* Cs2MgSnSe4 (I-42m): r2SCAN meta-GGA mean atomic volume 33.6 Å³ per atom
* nickelous carbonate (R-3c), uniaxial [1-100] strain of -1%: MACE-MPA-0 (machine-learned potential) (remark: not the ground state) mean atomic volume 9.1 Å³ per atom [experimental value: unstrained NiCO3 (R-3c): volume 9.05 Å³/atom (diffraction)]
* ZrHfO2Se2 (Pmm2): rSCAN mean atomic volume 19.8 Å³ per atom
* Hf6NiAs2 (hafnium nickel arsenide) (P-62m): SevenNet-l3i5 (machine-learned potential) mean atomic volume 18.9 Å³ per atom
* Ba3SrRh2O9 (barium strontium rhodium oxide) (P-3m1): CHGNet 0.3.0 (machine-learned potential) mean atomic volume 16.4 Å³ per atom
* Hf2TaMoGe2 (hafnium tantalum molybdenum germanide) (Pmc21): r2SCAN meta-GGA mean atomic volume 17.5 Å³ per atom
* 1T-chromium ditelluride: r²SCAN+rVV10 mean atomic volume 26.1 Å³ per atom
* D03 AlCu3: DFT-LDA mean atomic volume 11.6 Å³ per atom
* Cd-La-Y-Pd compound Cd4La3YPd8 (R-3m): DFT (PBEsol) mean atomic volume 20.8 Å³ per atom
* SrLa2NbO6 (strontium lanthanum niobium oxide) (R-3): DFT (PBEsol) mean atomic volume 15.1 Å³ per atom
* Mn-Co-Al compound MnCoAl (I4mm): PET-OMat-S (machine-learned potential) (remark: doubtful: it relaxed to a cell whose proportions differ from the given one's by over 8%) mean atomic volume 12.6 Å³ per atom
* NbZrSe2Te2 (C2/m): optB88-vdW mean atomic volume 27.5 Å³ per atom